First-principles data

Crystal, Space group, Method, Remark, Bulk modulus B0 [GPa], measured
Hf2NbB6, P6/mmm, PBEsol, -, 278, -
Ti₂Ni₂GeSi, Pmc2₁, MACE-MPA-0 (machine-learned potential), -, 160, -
Ta2W5, R-3m, PBEsol, -, 289, -
Zr5Ru, P4/mmm, PBEsol, -, 117, -
Ni₂CuAl₅, R3m, PBEsol, -, 116, -
Li₆VSbO₈, P2, SevenNet-l3i5 (machine-learned potential), -, 79, -
wurtzite aluminium arsenide, -, HSE06, -, 76, "AlAs (zincblende, F-43m): bulk modulus 77 GPa"
Ca₆S₂OCl₆, P-31m, MACE-MPA-0+D3(BJ) (machine-learned potential), -, 28, -
BaBF₅, Pmn2₁, PET-MAD-S 1.6 (machine-learned potential), -, 49, -
TiTa₂WN₄, P3m1, PET-OMAD-S (machine-learned potential), -, 308, -
ordered Mg₀.₅Hg₀.₅Se, Pmn2₁, PBEsol, -, 48, -
Ti₅In, P-62m, PBEsol, -, 119, -
La₂YSb₂, P4/mbm, PBEsol, -, 62, -
ordered Mo₀.₂₅W₀.₇₅Pt₂, C2/m, PET-OMAD-S (machine-learned potential), -, 296, -
MgLi₂SiSe₂S₂, C2, PET-OMat-S (machine-learned potential), -, 40, -
Mg2HfZr3N6, C2/m, SevenNet-0 (machine-learned potential), -, 198, -
VPt₂Pd₆, Fmmm, PET-OMat-S (machine-learned potential), -, 189, -
Mo3Cu, Pm-3n, MACE-MPA-0 (machine-learned potential), -, 290, -
Ta2NbSe6H3, Cm, PET-MAD-S 1.6+D3(BJ) (machine-learned potential), -, 51, -
YTiVIr₂, F222, PBEsol, doubtful: it relaxed to a cell whose proportions differ from the given one's by over 8%, 172, -
SrTiO₃ (strontium titanium trioxide), R3m, PBEsol, -, 158, "SrTiO3 (cubic perovskite, Pm-3m): bulk modulus 177 GPa (resonant ultrasound spectroscopy)"
Hf₄Zr₄CN, C2/m, r²SCAN, -, 127, -
Hf2ZrIn4, P4/mbm, PET-MAD-S 1.6 (machine-learned potential), -, 83, -
RhNi₃, Pm-3m, PBEsol, -, 234, -